DFT results

We ran PBEsol on Y2AuCd (Fm-3m) and found that its electronic density of states near the Fermi level (within about 0.2 eV) is 0.792 states/eV per atom and its mean magnitude of the group velocity on the Fermi surface is 3.961 10⁵ m/s.

We ran PBEsol+D3(BJ) on orthorhombic InAlAsSb (#59) and found that its electronic density of states near the Fermi level (within about 0.2 eV) is 0.389 states/eV per atom.

We ran M06-SX on trigonal Sn₃S₃Se₂Te (#156) ((0001) plane strained biaxially by +1.6%) (remark: doubtful: the average over energy may be far from the value at the Fermi level itself, and can even change the other way) and found that its electronic density of states near the Fermi level (within about 0.2 eV) is 0.055 states/eV per atom.

When Hf5ZrSe3 (R3) (on the lattice of Hf5ZrS3) is calculated with HSE06, the electronic density of states near the Fermi level (within about 0.2 eV) is 0.220 states/eV per atom.

We ran optB88-vdW on orthorhombic BaAu₂Bi₄ (#65) and found that its electronic density of states near the Fermi level (within about 0.2 eV) is 0.484 states/eV per atom.

We ran LDA on trigonal Ta₂SnS₄Se₂ (#156) and found that its electronic density of states near the Fermi level (within about 0.2 eV) is 0.705 states/eV per atom.

When hexagonal CaPt₆B₂ (#191) (at p = 1.5 GPa) is calculated with PBEsol, the electronic density of states near the Fermi level (within about 0.2 eV) is 0.298 states/eV per atom.

When TaNbCo4Mo2 (P-4m2) is calculated with r2SCAN (remark: doubtful: a missing or small moment may come from starting with too little spin, or none), the electronic density of states near the Fermi level (within about 0.2 eV) is 1.277 states/eV per atom.

We ran r2SCAN on trigonal Ir₂Co₇Ni (#156) (at p = 5 GPa) and found that its electronic density of states near the Fermi level (within about 0.2 eV) is 0.773 states/eV per atom, its spin polarization P close to the Fermi level is -39.22 % and its maximum spin magnetic moment on a single atom is 1.990 μB.

We ran PBEsol on tetragonal VMn₂Ge (#123) ((100) plane strained biaxially by +2.4%) and found that its electronic density of states near the Fermi level (within about 0.2 eV) is 0.768 states/eV per atom, its mean magnitude of the group velocity on the Fermi surface is 2.251 10⁵ m/s, its spin polarization P close to the Fermi level is -76.77 %, its maximum spin magnetic moment on a single atom is 0.784 μB, its total energy per atom referenced to zero strain is 15.75 meV atom⁻¹ and its average in-plane normal stress (+ tensile, − compressive) is 8.630 GPa.

We ran r²SCAN+D3(BJ)+SOC on rhombohedral sulfur (S) (#166) (at p = 1.5 GPa) and found that its electronic density of states near the Fermi level (within about 0.2 eV) is 0.303 states/eV per atom.

When hexagonal Fe₃Sn (#194) is calculated with PBEsol+SOC, the electronic density of states near the Fermi level (within about 0.2 eV) is 0.657 states/eV per atom, the maximum spin magnetic moment on a single atom is 2.209 μB and the maximum absolute m_orb over all atomic sites is 0.058 μB. Experiment gives it an ordered moment of 2.27 μB (single crystal, for Fe, 2 K, SQUID saturation magnetisation per Fe).

When tetragonal Hf₂Ti₃CN₄ (#107) is calculated with PBEsol, the electronic density of states near the Fermi level (within about 0.2 eV) is 0.360 states/eV per atom.

We ran r2SCAN on La2CuIrAs2O2 (P-4m2) (-4.5% biaxial strain in the (001) plane) and found that its electronic density of states near the Fermi level (within about 0.2 eV) is 0.486 states/eV per atom, its total energy per atom referenced to zero strain is 34.02 meV atom⁻¹ and its average in-plane normal stress (+ tensile, − compressive) is -6.221 GPa.

When Sc2RuCu (Fm-3m) is calculated with WC, the electronic density of states near the Fermi level (within about 0.2 eV) is 0.558 states/eV per atom and the mean magnitude of the group velocity on the Fermi surface is 5.373 10⁵ m/s.

When Pb3HgTe4 (P4/mmm) (at 8 GPa) is calculated with SCAN (remark: doubtful: the average over energy may be far from the value at the Fermi level itself, and can even change the other way), the electronic density of states near the Fermi level (within about 0.2 eV) is 0.278 states/eV per atom.